compound  symmetry  method  result  experiment
Hf3NiH4  P4/mmm  r2SCAN  highest Γ-point phonon frequency without LO–TO splitting 1350 cm^-1; min. optical phonon freq. 75 cm^-1; ν(H) for oscillation in unison with its own images 1208 cm^-1  -
Ba2LuTaO6  Fm-3m  r2SCAN  highest Γ-point phonon frequency without LO–TO splitting 825 cm^-1; position of the strongest Raman peak between 120 and 400 cm⁻¹ 388 cm^-1; Raman efficiency of the most intense line between 120 and 400 cm⁻¹ 35.2 10⁻⁹ per cm and steradian; Raman efficiency summed over all non-longitudinal modes between 120 and 400 cm⁻¹ 35.2 10⁻⁹ per cm and steradian; integrated intensity of the strongest Raman peak between 120 and 400 cm⁻¹ relative to the total above 50 cm⁻¹ (LO modes excluded) 20 %  -
CsKHfCl$_6$  F$\bar{4}$3m  r2SCAN  highest Γ-point phonon frequency without LO–TO splitting 331 cm^-1; position of the strongest Raman peak between 120 and 400 cm⁻¹ 165 cm^-1; Raman efficiency of the most intense line between 120 and 400 cm⁻¹ 171.6 10⁻⁹ per cm and steradian; Raman efficiency summed over all non-longitudinal modes between 120 and 400 cm⁻¹ 285.1 10⁻⁹ per cm and steradian; integrated intensity of the strongest Raman peak between 120 and 400 cm⁻¹ relative to the whole spectrum 58 %  -
NaLiNb$_2$O$_6$  P$\bar{3}$1c  r2SCAN  highest Γ-point phonon frequency without LO–TO splitting 827 cm^-1; position of the strongest Raman peak between 120 and 400 cm⁻¹ 272 cm^-1; Raman efficiency of the most intense line between 120 and 400 cm⁻¹ 89.5 10⁻⁹ per cm and steradian; Raman efficiency summed over all non-longitudinal modes between 120 and 400 cm⁻¹ 314.0 10⁻⁹ per cm and steradian; integrated intensity of the strongest Raman peak between 120 and 400 cm⁻¹ relative to the whole spectrum 9 %  -
Li$_2$NiRu$_3$Si$_2$  P$\bar{4}$m2  r2SCAN  highest Γ-point phonon frequency without LO–TO splitting 541 cm^-1; min. optical phonon freq. 122 cm^-1; rms vibrational wavenumber 322 cm^-1  -
trisodium phosphate  Pmn2$_1$  r2SCAN  highest Γ-point phonon frequency without LO–TO splitting 1041 cm^-1; position of the strongest Raman peak between 700 and 1400 cm⁻¹ 924 cm^-1; Raman efficiency of the most intense line between 700 and 1400 cm⁻¹ 32.0 10⁻⁹ per cm and steradian; Raman efficiency summed over all non-longitudinal modes between 700 and 1400 cm⁻¹ 40.9 10⁻⁹ per cm and steradian; integrated intensity of the strongest Raman peak between 700 and 1400 cm⁻¹ relative to the whole spectrum 61 %  -
LuRh$_3$Be$_2$  P6/mmm  r2SCAN  highest Γ-point phonon frequency without LO–TO splitting 629 cm^-1; min. optical phonon freq. -37 cm^-1  -
calcium carbonate  P$\bar{1}$  r2SCAN  highest Γ-point phonon frequency without LO–TO splitting 1486 cm^-1; position of the strongest Raman peak between 120 and 400 cm⁻¹ 173 cm^-1; Raman efficiency of the most intense line between 120 and 400 cm⁻¹ 26.6 10⁻⁹ per cm and steradian; Raman efficiency summed over all non-longitudinal modes between 120 and 400 cm⁻¹ 85.8 10⁻⁹ per cm and steradian; integrated intensity of the strongest Raman peak between 120 and 400 cm⁻¹ relative to the whole spectrum 19 %  CaCO3 (Pnma): highest zone-centre phonon 1575 cm⁻¹ (298 K, Raman spectroscopy)